Computed values

At the r²SCAN level, Rh2CdIn intermetallic [P4/mmm, tetragonal] shows a cell volume per atom of 16.3 Å3/atom.

According to PBEsol, Ba3In2O6 (barium indium oxide) [I4/mmm, tetragonal] (strained +3% in shear between [110] and [001]) has a lowest q = 0 optical phonon frequency ν_opt (minus sign if imaginary) of 55.75 cm^-1.

At the PET-OMat-S (machine-learned potential) level, Ni4In5Sn3 intermetallic [P-43m, cubic] shows a bulk modulus K of 79 GPa.

According to DD-r2SCANH, RbCsMgBrCl3 [I4mm] (+3% biaxial strain in the (001) plane) has a theoretical direct band gap of 7.819 eV.

According to PBEsol, CdBe4S2Se3 [Imm2, orthorhombic] has an E_f of -0.81 eV atom⁻¹.

According to PBEsol, GaAl2B2P5 [Imm2, orthorhombic] (remark: doubtful: the gap is so narrow that the bands may be inverted) has a conduction-band effective mass of 0.37 mₑ.

At the r²SCAN level, HfCoZn [Cmcm] (-0.75% uniaxial strain along [100]) shows a lowest q = 0 optical phonon frequency ν_opt (minus sign if imaginary) of 122.4 cm^-1.

According to HSE06, Cd4Hg2STe5 [P3m1, trigonal] (+2% equibiaxial strain in (0001)) has a theoretical VBM–CBM gap of 0.49 eV.

According to r2SCAN+D3(BJ)-ATM, InGaO3 (indium gallium oxide) [Pcca, orthorhombic] has an E_f of -1.89 eV atom⁻¹.

According to r2SCAN+rVV10, GeSe2 [I4/mcm, tetragonal] has a mean density of states in a window of roughly ±0.2 eV centred on E_F of 0.057 states/eV per atom.

At the PET-OMat-S (machine-learned potential) level, BiO2 (bismuth oxide) [C2/c, monoclinic] (-2.4% uniaxial deformation along [100], cell otherwise fixed) shows a lowest q = 0 optical phonon frequency ν_opt (minus sign if imaginary) of 52.97 cm^-1.

According to HSE12s, LaAl2Sb (lanthanum aluminum antimonide) [P4/mmm, tetragonal] (keeping the LaSn2Sb lattice) has a theoretical VBM–CBM gap of 0.00 eV.

At the PBEsol level, SbInS3 [P2_1/m, monoclinic] shows a polycrystalline shear wave velocity of 1.742 km s⁻¹ and a Debye temperature from elastic wave velocities of 199.7 K.

As measured, Ni2Si (Pbnm, Pnma) has a bulk modulus of 147 GPa (third-order Birch-Murnaghan fit to 75 GPa, X-ray diffraction). At the r²SCAN level, Ni2Si (nickel silicide) [Fm-3m, cubic] shows a bulk modulus K of 184 GPa.

At the PBEsol level, Li2ZnGeTe4 [I-4, tetragonal] shows a hole eff. mass (directional harmonic avg.) of 0.307 mₑ, a polycrystalline shear modulus in the Voigt-Reuss-Hill approximation of 11.49 GPa, an E_VRH of 30.47 GPa, an elastic stiffness c11 of 39.43 GPa and an elastic stiffness c12 of 20.85 GPa.

At the r²SCAN level, KLiZn3O4 (potassium lithium zinc oxide) [Cm, monoclinic] shows a cell volume per atom of 12.2 Å3/atom.

According to AM05+U, Mg2ZnS3 (magnesium zinc sulfide) [Cc, monoclinic] has a theoretical direct band gap of 3.139 eV.

At the PBEsol level, NaBVO4 [I-4, tetragonal] shows an E_f of -2.29 eV atom⁻¹.

According to LDA, In6TeS5 [Cm, monoclinic] (remark: doubtful: it includes the strain energy of another functional's geometry) has an alloy formation enthalpy from the R-3m parent compounds InTe and InS of 11.51 meV per atom.

According to PBEsol, BaMnO2 (barium manganese oxide) [Cmcm, orthorhombic] has a longitudinal sound speed in the polycrystalline material of 4.882 km s⁻¹, a polycrystalline shear wave velocity of 2.655 km s⁻¹ and a Debye temperature from elastic wave velocities of 347.5 K.

According to SevenNet-l3i5 (machine-learned potential), La2Ni2SiAs [P-6m2, hexagonal] has a lowest q = 0 optical phonon frequency ν_opt (minus sign if imaginary) of 61.30 cm^-1.

According to HSE06, PdF3 (palladium fluoride) [R-3c, rhombohedral] (strained +3.6% in shear between [1-100] and [11-20]) has a mean density of states in a window of roughly ±0.2 eV centred on E_F of 0.343 states/eV per atom.

According to HSE06, reidite (ZrSiO4) [I41/a] (+2.4% biaxial strain in the (001) plane) has a lowest q = 0 optical phonon frequency ν_opt (minus sign if imaginary) of 196.4 cm^-1.

At the r²SCAN level, K4GaB3C4 [Imm2, orthorhombic] shows a mean density of states in a window of roughly ±0.4 eV centred on E_F of 0.141 states/eV per atom, a highest zone-center phonon frequency of the computed cell of 1133 cm^-1 and an alloy formation enthalpy from the P63/mmc parent compounds KBC and KGaC of 134.3 meV per atom.

At the OFR2 level, Ga3AlAs3N [Pmm2, orthorhombic] (keeping the Ga3AlP3N lattice) shows a mean density of states in a window of roughly ±0.2 eV centred on E_F of 0.036 states/eV per atom.

At the PET-OMat-S (machine-learned potential) level, BaHfAs2 (barium hafnium arsenide) [R-3m, rhombohedral] shows an elastic stiffness c44 of 51.80 GPa, a Poisson's ratio ν_H in the Hill approximation of 0.258, a longitudinal sound speed in the polycrystalline material of 4.003 km s⁻¹, a polycrystalline shear wave velocity of 2.288 km s⁻¹ and a Debye temperature from elastic wave velocities of 252.4 K.

At the HSE06 level, alpha-Ti [P6_3/mmc, hexagonal] (remark: without LO-TO splitting) shows a highest optical phonon frequency at Γ of 176 cm^-1.

According to r²SCAN, RbCd4P2As [R-3m] (+0.5% biaxial strain in the (0001) plane) has a theoretical direct band gap of 0.247 eV.

According to CAM-B3LYP, AuCuGa2Se4 (gold copper gallium selenide) [I-4, tetragonal] has a cell volume per atom of 23.6 Å3/atom.

According to rSCAN, CaCu4Sn intermetallic [F-43m, cubic] (remark: doubtful: it includes the strain energy of another functional's geometry) has an E_f of -0.20 eV atom⁻¹.

Measurements on unstrained WP2 (Cmc21) find a highest zone-centre phonon of 550 cm⁻¹ (single crystal, Raman scattering). At the PET-OMAD-S (machine-learned potential) level, WP2 [Cmc21] (+2% biaxial strain in the (001) plane, other dimensions held) (remark: without LO-TO splitting) shows a highest optical phonon frequency at Γ of 496 cm^-1.

At the PBEsol level, Zn3Be3Se5Te [P3m1, trigonal] shows a cell volume per atom of 20.4 Å3/atom.